DFT results

compound	space group	system	functional	remark	result	observed
Ba2AgSi	R3m	-	r2SCAN meta-GGA	-	calculated density 4.114 g/cm^3; avg. NN distance r_NN 3.036 angstrom; a 4.647 angstrom; lattice parameter c 26.59 angstrom; average distance from the Ag site to its 3 nearest neighbors 2.683 angstrom	-
Li2TeBr6	#148	-	TASK	doubtful	m_e* 1.96 m0	-
BiSbSeTe2	#10	-	r²SCAN+D3(BJ)	-	mean atomic volume 32.0 Å³/atom	-
Zr2Na4Se3S3	#8	-	DFT (PBEsol)	-	min. optical phonon freq. at Γ (imag. as negative) 46.40 cm^-1	-
Ti3Cu2Pd intermetallic	#123	at the lattice parameters of Ti3Ir2Pd	DFT-LDA	-	density of states within about 0.2 eV of the Fermi energy 1.498 states/eV per atom	-
Cd2RbBO3Br2	#155	-	DFT (PBEsol)	-	m_e* 0.45 m0	-
Ba2RuAlO6	Fm-3m	-	r²SCAN+D3(BJ)-ATM	not the ground state	magnetic moment per atom 0.30 Bohr magnetons per atom	-
scandium indium nitride ScInN2	#141	at 10 gigapascals	r2SCAN meta-GGA	without LO-TO splitting	top zone-centre optical mode 555 cm^-1	-
ZnRb2GeS4	#121	-	rSCAN	-	m_e* 0.69 m0	-
rubidium lithium zinc sulfide RbLiZnS2	#15	(100) biaxial strain, ε = +1.5%	OFR2	-	elastic strain energy 2.013 meV per atom; mean in-plane normal stress in the tension-positive convention 0.864 GPa	-
TaAlRu3 intermetallic	#63	-	PET-MAD-S 1.6 (machine-learned potential)	-	min. optical phonon freq. at Γ (imag. as negative) 107.4 cm^-1	-
gallium sulfide GaS	#166	-	PBEsol on HSE06 bands+SOC	-	μ_n (directional avg., T = 300 K) 76.61 cm2/V·s; electron mobility perpendicular to the c axis at 300 K 67.31 cm2/V·s; μ_n (∥ c, T = 300 K) 95.21 cm2/V·s; isotropically averaged hole mobility (T = 300 K) 66.13 cm2/V·s; basal-plane μ_p at 300 K 20.47 cm2/V·s; μ_h (∥ c, 300 K) 157.4 cm2/V·s	GaS (P63/mmc): electron mobility 25 cm²/(V s) (single crystal, 298 K, Hall mobility, n-type, under illumination, photo-Hall effect), hole mobility 80 cm²/(V s), hole mobility 80 cm²/(V s) (295 K)
Ca2Sr2SiGeO8	#5	-	DFT (PBEsol)	-	low-frequency dielectric constant 9.4	-
h-MgO	P63/mmc	+1.5% biaxial strain in the (11-20) plane, other dimensions held	r2SCAN meta-GGA	-	elastic strain energy 4.397 meV per atom; mean in-plane normal stress in the tension-positive convention 4.504 GPa	-
molybdenum vanadium sulfide MoV2S6	#148	-	PBEsol+DMFT	-	theoretical energy gap 0.00 eV	-
orthorhombic Sb2Se3	#62	-	r²SCAN+D3(BJ)	-	mean atomic volume 27.7 Å³/atom	volume 26.92 Å³/atom (diffraction)
TiMoIr3Co3 intermetallic	#115	-	BLYP	-	density of states within about 0.2 eV of the Fermi energy 0.759 states/eV per atom	-
Ca2TiSnO6	Fm-3m	-	HSE06 hybrid DFT	-	calculated density 4.694 g/cm^3; avg. NN distance r_NN 2.101 angstrom; a 7.857 angstrom; average nearest-neighbor distance around Ca (CN = 12) 2.778 angstrom	-
Al2PAs	#166	(0001) biaxial strain, ε = +2.4%	rVV10	-	theoretical energy gap 0.00 eV	-
TiPtRu2	P4/mmm	-	SOGGA	-	single-crystal elastic constant C13 224.7 GPa; single-crystal elastic constant C33 404.4 GPa; single-crystal elastic constant C44 213.3 GPa; direction-averaged Drude plasma frequency 6.471 eV; intraband plasma energy for polarisation parallel to the basal plane 6.580 eV; c-axis unscreened plasma energy 6.247 eV	-
In3AlP2AsSb	#1	-	PBEsol+D3	-	harmonic mean of the directional hole effective masses 0.114 m0	-
hafnium titanium phosphide Hf3TiP4	#156	at 7.5 gigapascals	HSE06 hybrid DFT	-	theoretical energy gap 0.00 eV	-
Mg3RhGa2 intermetallic	#71	+2% axial strain in the [100] direction	MACE-MPA-0 (machine-learned potential)	doubtful: it relaxed to a cell whose proportions differ from the given one's by over 8%	min. optical phonon freq. at Γ (imag. as negative) 68.70 cm^-1	-
Au4Sc2HgAgSi4	#44	-	r2SCAN meta-GGA	-	theoretical energy gap 0.00 eV	-
TiGa intermetallic	#123	-	DFT-LDA	doubtful	density of states within about 0.2 eV of the Fermi energy 0.875 states/eV per atom	-
Mg2AuIn intermetallic	#123	-	r2SCAN meta-GGA	-	ρλ figure of merit for c-axis transport 7.822 10⁻¹⁶ Ω m²	-
WMoInKO8	#156	-	rMS-RPBEl	doubtful	harmonic mean of the directional hole effective masses 3.139 m0	-
BaCuSi2P3	P21/m	-	MACE-MPA-0 (machine-learned potential)	-	compression modulus 39 GPa	-
Rh3Cu6InSn2 intermetallic	#12	-	WC	-	density of states within about 0.4 eV of the Fermi energy 0.378 states/eV per atom	-
Ru5Co intermetallic	#123	-	r2SCAN meta-GGA	-	theoretical energy gap 0.00 eV	-
VPd3	Pm-3m	+0.75% uniaxial strain along [111]	WC	not the ground state; doubtful	magnetic moment per atom 0.31 Bohr magnetons per atom	-
Pb2SnSiO8	#12	at the lattice parameters of SnGe2SiO8	M05-2X	-	theoretical energy gap 7.37 eV	-